orthorhombic nickel germanide (No. 62), -1.5% uniaxial strain along [010] | DFT-PBEsol | bulk resistivity at room temperature: 10.6 micro-ohm cm [expt.: NiGe (Pnma): resistivity 22 μΩ cm (film, 295 K)]